| Compound | Symmetry | Case | Method | Calculated band gap [eV] | measured |
|---|---|---|---|---|---|
| PtCoMn₄ | P2₁/m | - | LDA | 0.00 | - |
| PtAgCu₂ | I4/mmm | (1 0 0) facet, 8.0 Å film | HSE03 | 0.00 | - |
| Mg₂AgAlSe₄ | I4̄2m | (1 0 0) facet, 5.9 Å film | HSE | 2.23 | - |
| NaAlSe2 | I-42d | (110) surface, 7.0 Å film | GW (G₀W₀@r2SCAN) | 4.97 | - |
| GeN₃Br | P2₁/m | - | DSH | 4.34 | - |
| LaBS₃ | P2₁/m | (1 0 0) facet, 10.0 Å film | LDA | 1.66 | bulk LaBS3 (Pna21): band gap 3.18 eV |
| InAlSeS | Cm | - | HSE | 0.00 | - |
| InBi₃Te₄ | I4/mmm | (1 0 0) facet, 6.4 Å film | HSE03 | 0.00 | - |
| MgAgCu₂ | I4/mmm | (1 0 0) facet, 3.8 Å film | LDA | 0.00 | - |
| Mg2YIn3 | Cmmm | (100) surface, 6.8 Å film | HSE | 0.00 | - |
| Sc₂IrO₆ | P4₂/mnm | (0 0 1) facet, 9.3 Å film | HSEsol+SOC | 0.00 | - |
| Al₂BAs₃ | Imm2 | (0 1 0) facet, 22.8 Å film | HSE | 1.30 | - |
| Mg₃V₂O₈ | R3̄m | (0001) facet, 9.1 Å film | HSEsol | 2.96 | bulk Mg3V2O8 (Cmce): optical gap 3.85 eV (fundamental absorption boundary, optical absorption) |
| BaSrO2 | P-6m2 | (11-20) surface, 7.3 Å film | r²SCAN | 1.28 | - |
| BaBi2O6 | P-31m | (10-11) surface, 14.8 Å film | HSE | 2.72 | bulk BaBi2O6 (P-31m): optical gap 1.93 eV (diffuse reflectance) |
| ZrScPd16 | C2/m | - | GGA-PBEsol | 0.00 | - |
| Cd₂CuP₂O₈ | P1̄ | (0 0 1) facet, 6.5 Å film | r2SCAN+D3(BJ)-ATM | 1.74 | - |
| Pb₂HgS₃ | C2/m | (1 0 0) facet, 18.0 Å film | HSE | 1.25 | - |
| Sr₂SI₂ | C2/m | - | B1WC | 3.98 | - |
| Ba₂SrFeO₆ | I4/m | - | HSEsol | 0.00 | - |
| Sr2Sc2Ag2TeSe5 | Cm | - | HSE | 1.83 | - |
| Pt₇Au₂ | P3̄1m | (101̄0) facet, 8.4 Å film | TM | 0.00 | - |
| ordered Mg₀.₅Zn₀.₅S | P3m1 | - | GW (G₀W₀@r2SCAN) | 4.12 | - |
| CdHg3Se2Te2 | R3m | (11-20) surface, 8.9 Å film | HSE | 1.45 | - |
| Ca3PdCu | - | (010) film, about 8 Å thick (on the ordered crystal's own axes), with Sr for the outermost Ca | HSE03 | 0.00 | - |
| Y₃PdIn₂Al₃ | P6̄2m | - | HISS | 0.00 | - |
| Rh2AsSb | P21/c | (001) surface, 5.8 Å film | r²SCAN | 0.00 | - |
| LaY₄Ag | P4/mmm | (1 1 0) facet, 10.1 Å film | HSE | 0.00 | - |
| HgTeSe₂ | C2/m | - | HSE06+D3 | 1.02 | - |
| HfCoNiGa | F4̄3m | (1 1 0) facet, 4.2 Å film | PBEsol+DMFT | 0.00 | - |
| IrSiTe | P2₁/c | (1 0 0) facet, 17.3 Å film | HSE | 0.92 | - |
| LaPt₂Ga | P6₃/mmc | (101̄0) facet, 15.2 Å film | HISS | 0.00 | - |